Calculated properties

Pt2BaO6 in P-31m
functional: r2SCAN+rVV10
maximum local moment m_max: 0.31 μB
magnetization: 0.00 T
abs(P(E_F)): 0.00 %
FM stabilisation energy against the most favourable competing order: -7 meV per magnetic atom

Lu8Y7MoO18(O2)7 in Cm
functional: r2SCAN
maximum local moment m_max: 1.07 μB
magnetization: 0.06 T

CuCoMnGe2 in Pmma
functional: r2SCAN
maximum local moment m_max: 3.23 μB
magnetization: 0.00 T
abs(P(E_F)): 0.00 %
FM stabilisation energy against the most favourable competing order: -53 meV per magnetic atom

CrMg32Bi15O72 in P3
functional: r2SCAN
remark: the magnetic order is undecided
maximum local moment m_max: 0.95 μB
magnetization: 0.01 T

ReFeSr2O6 in I4/m
functional: r2SCAN
maximum local moment m_max: 3.73 μB
magnetization: 0.29 T
abs(P(E_F)): 100 %
FM stabilisation energy against the most favourable competing order: 70 meV per magnetic atom
lab value: saturation moment per atom 0.27 μB (double perovskite, 4.2 K)

GaRu3Co in Cm
functional: r2SCAN
maximum local moment m_max: 1.55 μB
magnetization: 0.10 T
abs(P(E_F)): 19 %
FM stabilisation energy against the most favourable competing order: -12 meV per magnetic atom

Ru2ZnO6 in P42/mnm
functional: r2SCAN
maximum local moment m_max: 1.25 μB
magnetization: 0.00 T
FM stabilisation energy against the most favourable competing order: -167 meV per magnetic atom

Co2LaAs2 in I4/mmm
functional: PBEsol
maximum local moment m_max: 0.78 μB
magnetization: 0.23 T
abs(P(E_F)): 3 %
FM stabilisation energy against the most favourable competing order: 7 meV per magnetic atom
lab value: net moment 0.176 μB/atom (with 1.98 Co atoms per formula unit, at 10 K, from the magnetisation in a field, on a polycrystal)

FeCdO3 in Pnma
functional: r2SCAN
remark: the magnetic order is undecided
maximum local moment m_max: 3.19 μB
magnetization: 0.00 T
abs(P(E_F)): 0.00 %
FM stabilisation energy against the most favourable competing order: -1 meV per magnetic atom

Mn4ThCaGe4 in Cmmm
functional: r2SCAN
maximum local moment m_max: 3.61 μB
magnetization: 0.00 T
abs(P(E_F)): 0.00 %
FM stabilisation energy against the most favourable competing order: -109 meV per magnetic atom

Ir2CaSr3O9 in P21/c
functional: r2SCAN
remark: the magnetic order is undecided
maximum local moment m_max: 0.82 μB
magnetization: 0.24 T
abs(P(E_F)): 100 %
FM stabilisation energy against the most favourable competing order: 2 meV per magnetic atom

PtCo2 in I4/mmm
functional: r2SCAN
maximum local moment m_max: 2.06 μB
magnetization: 1.31 T
abs(P(E_F)): 63 %
FM stabilisation energy against the most favourable competing order: 32 meV per magnetic atom

CuMgO2 in Cmme
functional: r2SCAN
maximum local moment m_max: 0.55 μB
magnetization: 0.00 T
FM stabilisation energy against the most favourable competing order: -99 meV per magnetic atom

orthorhombic CoMnSi in Pnma
functional: r2SCAN
maximum local moment m_max: 3.37 μB
magnetization: 1.28 T
abs(P(E_F)): 10 %
FM stabilisation energy against the most favourable competing order: 77 meV per magnetic atom
lab value: ordered moment 3 μB (TiNiSi type, for Mn, approximate)

CoIn7As8S32 in I-4
functional: r2SCAN+rVV10
remark: the magnetic order is undecided
maximum local moment m_max: 2.42 μB
magnetization: 0.04 T
FM stabilisation energy against the most favourable competing order: -1 meV per magnetic atom

Hf2TiCo2Si3 in Cmcm
functional: r2SCAN
remark: the magnetic order is undecided
maximum local moment m_max: 0.71 μB
magnetization: 0.00 T
abs(P(E_F)): 0.00 %
FM stabilisation energy against the most favourable competing order: -1 meV per magnetic atom

Ni15RhSi8O32 in P-1
functional: HSE06
remark: the magnetic order is undecided
maximum local moment m_max: 1.72 μB
magnetization: 0.02 T
FM stabilisation energy against the most favourable competing order: -1 meV per magnetic atom

CoFe6Si in R3m
functional: r2SCAN+rVV10
maximum local moment m_max: 2.81 μB
magnetization: 2.13 T
abs(P(E_F)): 34 %
FM stabilisation energy against the most favourable competing order: 48 meV per magnetic atom

Ni4Zn3Mg24SrO32 in I4/mmm
functional: r2SCAN+U
maximum local moment m_max: 1.64 μB
magnetization: 0.00 T
FM stabilisation energy against the most favourable competing order: -94 meV per magnetic atom

olivine CoLiPO4
functional: r2SCAN+U
maximum local moment m_max: 2.62 μB
magnetization: 0.00 T
FM stabilisation energy against the most favourable competing order: -9 meV per magnetic atom
lab value: ordered moment 3.54 μB (olivine, orthorhombic, single crystal, for Co, 2 K, single-crystal neutron diffraction), saturation moment per atom 0.5143 μB (olivine, orthorhombic, along b, pulsed-field magnetization)

Rh3B in Pnma
functional: r2SCAN
maximum local moment m_max: 0.14 μB
magnetization: 0.11 T
abs(P(E_F)): 11 %

Ag6TeO8 in R-3
functional: r2SCAN
maximum local moment m_max: 0.34 μB
magnetization: 0.00 T
FM stabilisation energy against the most favourable competing order: -13 meV per magnetic atom

ordered Ta1.5Nb0.5S3 in P6322
functional: r2SCAN
maximum local moment m_max: 1.13 μB
magnetization: 0.00 T
FM stabilisation energy against the most favourable competing order: -18 meV per magnetic atom

V8CrIn7O32 in C2/m
functional: HSE06
remark: the magnetic order is undecided
maximum local moment m_max: 2.45 μB
magnetization: 0.05 T